Calculated properties

r2SCAN meta-GGA run on hexagonal Fe3 Ga1 Nb2 [P6₃/mmc] finished: volume per atom = 13.9 Å³ per atom
r2SCAN meta-GGA run on Rb2CdTcBr6 [Fm-3m] finished: volume per atom = 33.4 Å³ per atom
DFT (PBE) run on Zr2TiMo3 [P63/mmc] finished: volume per atom = 18.4 Å³ per atom
r2SCAN meta-GGA run on tetragonal Cs1 F5 Tl4 [I4̄] finished: volume per atom = 23.2 Å³ per atom
r²SCAN+D4 run on monoclinic Cl8 H4 N2 S6 [C2] finished: volume per atom = 21.9 Å³ per atom
r2SCAN meta-GGA run on hexagonal Ag1 Ba1 Bi1 [P6̄m2] finished: volume per atom = 33.9 Å³ per atom; vs lab value: Ag1 Ba1 Bi1 (P63/mmc): volume 32.17 Å³/atom (293 K, diffraction)
DFT (PBE) run on matlockite-type CaClF finished: volume per atom = 17.7 Å³ per atom; vs lab value: volume 17.23 Å³/atom (diffraction)
r²SCAN+U run on Na5Lu3Fe2O10 [C2/m] finished: volume per atom = 12.1 Å³ per atom
r²SCAN+rVV10 run on hexagonal I3 Ne1 W1 [P6̄] finished: volume per atom = 35.1 Å³ per atom
r2SCAN meta-GGA run on monoclinic B1 Li3 N2 [C2/m] finished: volume per atom = 9.2 Å³ per atom; vs lab value: B1 Li3 N2 (P42/mnm): volume 9.45 Å³/atom (diffraction)
r2SCAN meta-GGA run on cubic Ce1 Hg1 Li1 Mg1 [F4̄3m] finished: volume per atom = 23.5 Å³ per atom
r2SCAN meta-GGA run on tetragonal B2 Ni2 Y1 [I4/mmm] finished: volume per atom = 11.8 Å³ per atom
r²SCAN+D4 run on triclinic I2 O6 Pt1 [P1̄] finished: volume per atom = 15.3 Å³ per atom
r²SCAN+rVV10 run on monoclinic Cl3 Cr2 O3 [Cc] finished: volume per atom = 19.2 Å³ per atom
HSE06 hybrid DFT run on orthorhombic O4 Ti1 V1 [P2₁2₁2₁] finished: volume per atom = 8.9 Å³ per atom
HSEsol run on monoclinic Ag1 Br6 Cs2 Cu1 [C2/m] finished: volume per atom = 31.8 Å³ per atom
r2SCAN meta-GGA run on tetragonal Fe2 Ga1 Ge1 Mn4 [P4̄m2] finished: volume per atom = 12.9 Å³ per atom
r2SCAN meta-GGA run on tetragonal Al7 Ni1 Ti1 V1 [I4/mmm], non-spin-polarized finished: volume per atom = 14.4 Å³ per atom
r2SCAN meta-GGA run on hexagonal Be₃N₂ finished: volume per atom = 6.8 Å³ per atom; vs lab value: Be3N2 (Ia-3): volume 6.75 Å³/atom (diffraction)
r2SCAN meta-GGA run on Zr3Ni4Sb4 [I-42m] finished: volume per atom = 20.1 Å³ per atom
r2SCAN meta-GGA run on orthorhombic ordered Sr₀.₅Ca₀.₅ZrO₃ [Pmc2₁] finished: volume per atom = 13.4 Å³ per atom
r2SCAN meta-GGA run on rhombohedral B2 Be1 Li3 Ni6 [R3̄m] finished: volume per atom = 10.8 Å³ per atom
r²SCAN+rVV10 run on orthorhombic Br1 Ni1 O1 [Pmmn] finished: volume per atom = 16.0 Å³ per atom
r²SCAN+rVV10 run on monoclinic Al7 Cr6 Cu7 Se20 [C2] finished: volume per atom = 22.1 Å³ per atom